| crystal | symmetry | system | method | average volume per atom [Å3/atom] | experiment |
|---|---|---|---|---|---|
| Pb4C3Ge | Amm2 | - | PET-MAD-S 1.6 (machine-learned potential) | 22.1 | - |
| InSc5N6 | P2/m | - | PBE | 11.8 | - |
| Pd2LaAs2 | P4/mmm | - | PBE | 20.2 | - |
| NiPdGe2 | Pmc2_1 | uniaxial strain ε = -2.25% along [010] | SevenNet-l3i5 (machine-learned potential) | 15.0 | - |
| CuAgInSn | P3m1 | - | PBEsol | 20.7 | - |
| AlGaIn2As4 | Pm | - | PBE | 26.5 | - |
| Ni3Pd4Co3 | Cm | uniaxial strain ε = -2.4% along [100] | EAM (force field) | 12.7 | - |
| AlTa3C2 | P6_3/mmc | -0.75% (0001) biaxial strain | PET-OMAD-S (machine-learned potential) | 13.0 | unstrained AlTa3C2 (P63/mmc): volume 13.32 Å³/atom (293 K, diffraction) |
| CuPt3 | Pmmm | uniaxial strain ε = -2.4% along [001] | PBE | 14.7 | - |
| TiHf4CN4 | R3m | - | PBEsol | 11.1 | - |
| FeCoSi4 | R-3m | - | PET-OMat-S (machine-learned potential) | 13.0 | - |
| rhombohedral AlLaO3 | R-3c | +2% (11-20) biaxial strain | LDA | 10.8 | unstrained AlLaO3 (R-3c): volume 11.05 Å³/atom (diffraction) |